When YSbTe4 in P-6m2 is calculated with LDA, the volume per atom is 31.6 A^3/atom.
When Si2CGe in Cm, No. 8 is calculated with PBE, the volume per atom is 15.2 A^3/atom.
We ran GFN1-xTB (tight binding) on SnGe in F-43m, No. 216 and found that its ΔE relative to R-3m is -68.19 meV/atom.
When Sc2GeSiO7 in Cm, No. 8 is calculated with PBEsol (remark: doubtful), the harmonic mean of the directional hole effective masses is 2.961 m_0.
We ran GLLB-SC on Si2GeO6 in C2, No. 5 (remark: doubtful) and found that its harmonic mean of the directional hole effective masses is 3.723 m_0.
When Nb2TiHfC2N2 in P3m1, No. 156 (+2% uniaxial deformation along [11-20]) is calculated with CHGNet 0.3.0 (machine-learned potential), the ΔE vs. the undeformed cell is 2.607 meV/atom and the uniaxial stress σ (positive in tension) is 3.743 GPa.
We ran PBEsol on SnSi3 in R3m, No. 160 (in the GeSi3 lattice) and found that its average DOS within approximately ±0.2 eV of the Fermi level is 0.088 states/eV per atom.
When HfScH4 in R-3m, No. 166 is calculated with LDA (remark: doubtful: it includes the strain energy of another functional's geometry), the formation energy per atom is -0.81 eV atom⁻¹.
When Ga5AlN6 in Cm (+0.8% biaxial strain in the (010) plane) is calculated with GFN1-xTB (tight binding), the ΔE vs. the undeformed cell is 1.009 meV/atom and the half-trace of the in-plane stress tensor (compression negative) is 1.567 GPa.
As measured, RuGe (P213) has a = 4.846 Å (FeSi type, x-ray diffraction). When B20 RuGe is calculated with PBE, the a-axis length is 4.888 angstrom, the crystal density is 9.878 g/cm³, the ⟨d_NN⟩ is 2.470 angstrom, the minimum distance from Ru to its nearest neighbors is 2.470 angstrom and the longest Ru bond length in the first coordination shell is 2.994 angstrom.
Measurements on CrB2 (P6/mmm) find an ordered moment of 0.5 μB (for Cr, in a cycloidal order, by neutron scattering, on a very thin sample). When AlB2-type CrB2 in P6/mmm is calculated with BLYP (remark: not the ground state), the average DOS within approximately ±0.2 eV of the Fermi level is 0.731 states/eV per atom, the average band velocity magnitude at E_F is 2.905 10⁵ m/s, the spin polarisation of the electronic states near the Fermi level is 43.22 % and the largest local magnetic moment (spin contribution) is 1.445 μ_B.
We ran GFN1-xTB (tight binding) on Ga3PAs2 in Cc, No. 9 ((010) plane strained biaxially by +0.75%) and found that its volume per atom is 23.7 A^3/atom.
We ran r2SCAN on CsMn2P2 in I4/mmm and found that its total magnetic moment per atom is 0.85 μ_B/atom.
We ran PET-OMat-S (machine-learned potential) on Zr6BSn2 in P-62m, No. 189 and found that its arithmetic mean of the Voigt and Reuss shear moduli is 60.37 GPa, its E_Hill is 153.1 GPa, its elastic tensor component C11 is 187.3 GPa, its elastic tensor component C12 is 65.37 GPa, its elastic tensor component C13 is 81.13 GPa and its elastic tensor component C33 is 161.6 GPa.
When TiSiC2 in P3m1, No. 156 is calculated with LDA, the volume per atom is 11.2 A^3/atom.
We ran r2SCAN on SnGe2O6 in C2/c, No. 15 and found that its volume per atom is 13.3 A^3/atom.
We ran SevenNet-0 (machine-learned potential) on Mg6Se5Te in P3m1 and found that its arithmetic mean of the Voigt and Reuss shear moduli is 16.90 GPa, its E_Hill is 44.82 GPa, its elastic tensor component C11 is 68.43 GPa, its elastic tensor component C12 is 34.08 GPa, its elastic tensor component C13 is 28.08 GPa and its elastic tensor component C33 is 69.19 GPa.
We ran PBE on GaAlNSb in P3m1 and found that its volume per atom is 18.4 A^3/atom.
When TaMoS2Se2 in P-6m2 (-2.4% biaxial strain in the (0001) plane) is calculated with PBE+D3(BJ), the lowest optical phonon frequency at Γ (imaginary shown as negative) is 27.27 cm⁻¹.
We ran MACE-MPA-0 (machine-learned potential) on Ti5CN4 in C2/m, No. 12 ((001) in-plane biaxial strain of -3%, no out-of-plane cell relaxation) and found that its ΔE vs. the undeformed cell is 40.00 meV/atom and its half-trace of the in-plane stress tensor (compression negative) is -24.23 GPa.
We ran PBEsol on CoNb3 in Pm-3n, No. 223 and found that its average DOS within approximately ±0.2 eV of the Fermi level is 0.865 states/eV per atom.
We ran PBEsol on Ru2GeO in P-6m2, No. 187 and found that its volume per atom is 12.2 A^3/atom.
When GaSe in P6_3/mmc, No. 194 ((11-20) plane strained biaxially by +3%) is calculated with PBE, the strain perpendicular to the (11-20) plane is -1.731 %.
We ran PET-MAD-S 1.6 (machine-learned potential) on HfMoCN in R3m (remark: without LO-TO splitting) and found that its highest Γ-point phonon frequency is 648 cm⁻¹.
We ran PBE on Hf3GeO8 in P4/mmm, No. 123 and found that its volume per atom is 10.7 A^3/atom.
We ran r2SCAN on MgBaK2P2O8 in P-3m1, No. 164 ((0001) in-plane biaxial strain of -1.5%, no out-of-plane cell relaxation) and found that its ΔE vs. the undeformed cell is 5.377 meV/atom and its half-trace of the in-plane stress tensor (compression negative) is -3.987 GPa.
In experiments on Al0.2In0.8P (P63mc), the band gap is 1.8 eV (nanostructure, 300 K, broad cathodoluminescence peak assigned to the shell). We ran r2SCAN+rVV10 on AlIn4P5 in R3m, No. 160 and found that its calculated minimum direct band gap is 1.428 eV.
When SnPbLa2O6 in R-3, No. 148 (+2.4% uniaxial deformation along [11-20]) is calculated with MACE-MPA-0 (machine-learned potential), the ΔE vs. the undeformed cell is 3.484 meV/atom and the uniaxial stress σ (positive in tension) is 2.850 GPa.
When InAl5Sb6 in P31m, No. 157 is calculated with PBEsol, the volume per atom is 30.0 A^3/atom.
Experiment gives AlAs (F-43m) a formation enthalpy of -27.8 kcal/mol (298 K). When rock-salt AlAs is calculated with PBE+D3(BJ), the formation energy per atom is -0.22 eV atom⁻¹.
When a 2D slab of Hf4S4Te3Se is calculated with LDA, the workfunction is 4.98 eV.
When phi-In2Ag in I4/mcm, No. 140 ((100) plane strained biaxially by +2.4%) is calculated with MACE-MPA-0 (machine-learned potential), the ΔE vs. the undeformed cell is 3.705 meV/atom and the half-trace of the in-plane stress tensor (compression negative) is 1.009 GPa.